| Compound | Symmetry | System | Theory | Remark | Result | experiment |
|---|---|---|---|---|---|---|
| YVO4 | I41/amd | - | DFT (PBEsol) | - | elastic modulus C$_{44}$ 45.88 GPa; highest zone-center phonon frequency of the computed cell 899.5 1/cm; Poisson's ratio ν$_{H}$ in the Hill approximation 0.337; aggregate compressional wave velocity V$_{P}$ 6.926 km/s; polycrystalline transverse sound velocity 3.438 km/s; θ$_{D}$^el 486.7 K | C44 = 48.2 GPa (zircon, 300 K, ultrasonic); YVO4 (I41/amd): Poisson's ratio = 0.33 (single crystal, Nd-doped) |
| orthorhombic In$_{4}$NSb$_{3}$ | #25 | - | DFT (PBEsol) | - | near-Fermi-level density of states (DOS, window half-width ≈ 0.4 eV) 0.199 states/eV per atom | - |
| PbCdSe2 | P-4m2 | - | CAM-B3LYP | - | calculated bandgap 3.8 eV | - |
| cubic AuLiMgZr | #216 | - | SCAN+rVV10 | - | electron effective mass 0.49 m_e | - |
| LaAlTe2 | Pm | -1.2% uniaxial strain along [001] | hybrid DFT (HSE06) | - | calculated bandgap 0.7 eV | - |
| hexagonal InLaO$_{3}$ | #194 | - | MACE-MPA-0+D3(BJ) (machine-learned potential) | - | atomic volume 16 Å3/atom | InLaO3 (Pnma): volume = 13.97 Å³/atom (295 K, diffraction) |
| orthorhombic GeMg$_{2}$O$_{4}$ | #74 | - | DFT (PBEsol) | without LO-TO splitting | maximum zone-center phonon frequency (no LO-TO splitting) 773 1/cm | GeMg2O4 (Fd-3m): highest zone-centre phonon = 777 cm⁻¹ (powder, Raman) |
| InGaAlP3 | P63mc | - | DFT (r2SCAN) | doubtful: two programs disagree under PBEsol | ΔE$_{f}$ -0.5 eV/atom | - |
| orthorhombic AsK$_{2}$Li$_{4}$Sb | #25 | - | DFT (PBEsol) | - | m$_{h}$* (harmonic average over directions) 0.346 m_e; G$_{H}$ 12.37 GPa; modulus of elasticity (Hill average) 30.59 GPa; Poisson's ratio ν$_{H}$ in the Hill approximation 0.237; aggregate compressional wave velocity V$_{P}$ 3.768 km/s | - |
| Nb2Pd | Fmmm | +1% biaxial strain in the (100) plane | DFT (LDA) | - | atomic volume 16 Å3/atom | - |
| half-Heusler FeSbTa | - | under biaxial strain of +2.4% in the (111) plane | DFT (LDA) | - | strain-induced change in total energy 18.41 meV/atom; average in-plane stress (tensile positive) 7.356 GPa | - |
| tetragonal AlAu$_{5}$Cd | #123 | - | DFT (PBEsol) | - | ρ(300 K) 9 μΩ·cm | - |
| orthorhombic CdS$_{3}$SeZn$_{3}$ | #38 | - | DFT (r2SCAN) | - | atomic volume 22 Å3/atom | - |
| trigonal MoPtTe$_{4}$ | #164 | - | rVV10 | - | calculated bandgap 0.0 eV | - |
| monoclinic CuLa$_{2}$O$_{6}$Y | #10 | - | DD-r2SCANH | - | calculated bandgap 2.7 eV | - |
| orthorhombic CY | #63 | - | DFT (LDA) | - | atomic volume 15 Å3/atom | - |
| monoclinic CN$_{2}$OTi$_{4}$ | #10 | - | MACE-MPA-0 (machine-learned potential) | - | ΔE$_{f}$ -1.8 eV/atom | - |
| tetragonal HfPt$_{2}$Si$_{2}$ | #139 | at the lattice parameters of HfNi$_{2}$Si$_{2}$ | optB88-vdW | - | near-Fermi-level density of states (DOS, window half-width ≈ 0.2 eV) 0.521 states/eV per atom | - |
| AlB2-type ScZn$_{2}$ | - | under biaxial strain of -2% in the (0001) plane | PET-OMat-S (machine-learned potential) | - | frequency of the lowest Γ-point optical mode (negative values denote imaginary frequencies) 111.3 1/cm | - |
| cubic Au$_{2}$CaLa | #225 | - | r2SCAN+rVV10 | - | ΔE$_{f}$ -0.9 eV/atom | - |
| trigonal CV$_{2}$ | #164 | - | mBEEF | - | calculated bandgap 0.0 eV | VC0.5 (alloy, orthorhombic, Pbcn): band gap = 0 eV (a metal, no gap) |
| Cs2ZnF4 | I4/mmm | - | PET-MAD-S 1.6 (machine-learned potential) | - | atomic volume 19 Å3/atom | - |
| monoclinic CdMg$_{2}$O$_{4}$Zn | #8 | under biaxial strain of +1% in the (001) plane | DFT (r2SCAN) | without LO-TO splitting | maximum zone-center phonon frequency (no LO-TO splitting) 561 1/cm | - |
| rhombohedral AlIn$_{4}$N$_{2}$Sb$_{3}$ | #160 | - | hybrid DFT (HSE06) | - | atomic volume 25 Å3/atom | - |
| monoclinic AgHg$_{2}$SScSe$_{3}$ | #8 | at the lattice parameters of AgHg$_{2}$GaSe$_{3}$S | evGW@r2SCAN | - | calculated bandgap 1.8 eV | - |
| orthorhombic CuLiPt$_{2}$ | #47 | - | DFT (r2SCAN) | - | calculated density 14.16 g/cc; average nearest-neighbor distance 2.658 angstrom; length of lattice vector a 2.690 angstrom; lattice parameter b 3.705 angstrom; length of lattice vector c 5.418 angstrom; avg. NN distance at the Li site (12 neighbors) 2.671 angstrom | - |
| tetragonal Al$_{2}$GeMgN$_{4}$ | #121 | - | DFT (r2SCAN) | - | calculated bandgap 4.0 eV | - |
| Ba2RuAlO6 | Fm-3m | - | optB88-vdW | not the ground state | atomic volume 13 Å3/atom | - |
| trigonal Al$_{4}$As$_{3}$In$_{2}$P$_{3}$ | #156 | - | hybrid DFT (HSE06) | - | electron effective mass 0.35 m_e | - |
| tetragonal InTi$_{2}$W | #123 | uniaxially strained by +3% along [110] | DFT (r2SCAN) | - | frequency of the lowest Γ-point optical mode (negative values denote imaginary frequencies) 113.4 1/cm | - |
| B2 YZn | - | at 1 GPa | DFT (PBEsol) | - | near-Fermi-level density of states (DOS, window half-width ≈ 0.2 eV) 1.162 states/eV per atom; average electron speed at the Fermi level 2.829 10⁵ m/s; G$_{H}$ 35.24 GPa; modulus of elasticity (Hill average) 90.46 GPa; elastic modulus C$_{11}$ 98.72 GPa; elastic modulus C$_{12}$ 55.07 GPa | YZn (Pm-3m) at ambient pressure: C11 = 94 GPa, C12 = 46.5 GPa (single crystal, single-crystal measurement) |
| orthorhombic ScTiW | #74 | - | DFT (r2SCAN) | - | near-Fermi-level density of states (DOS, window half-width ≈ 0.2 eV) 1.920 states/eV per atom; Drude plasma energy ħω_p averaged over directions 3.601 eV; orientation-averaged ρλ product 8.957 10⁻¹⁶ Ω m² | - |